[HSE06] silver copper iodide (AgCu2I4) (P-42m), +2.4% biaxial strain in the (001) plane (remark: doubtful: the k-mesh, or the interpolation on it, may be too coarse): density of states within about 0.2 eV of the Fermi energy = 0.810 states/eV per atom
[r²SCAN] magnesium sulfide (MgS) (P63mc), started as P63mc (remark: without LO-TO splitting): maximum zone-center phonon frequency (no LO-TO splitting) = 422 cm^-1 [experiment: MgS (Fm-3m): highest zone-centre phonon 240 cm⁻¹ (infrared spectroscopy)]
[HISS] D022 VAl3 (I4/mmm), +1% biaxial strain in the (110) plane: volume per atom = 14.4 Å^3/atom
[PBEsol] potassium thallium sulfide (KTlS) (P3m1): frequency of the lowest Γ-point optical mode (negative values denote imaginary frequencies) = 87.30 cm^-1, mean clamped-ion dielectric constant = 5.750, directionally averaged lattice thermal conductivity κL at 300 K = 1.357 W/(m·K), lattice thermal conductivity κ⊥ (normal to c) at 300 K = 1.537 W/(m·K), c-axis lattice thermal conductivity at 300 K = 0.997 W/(m·K), orientation-averaged phonon thermal conductivity at 300 K for isotopically pure material = 1.359 W/(m·K)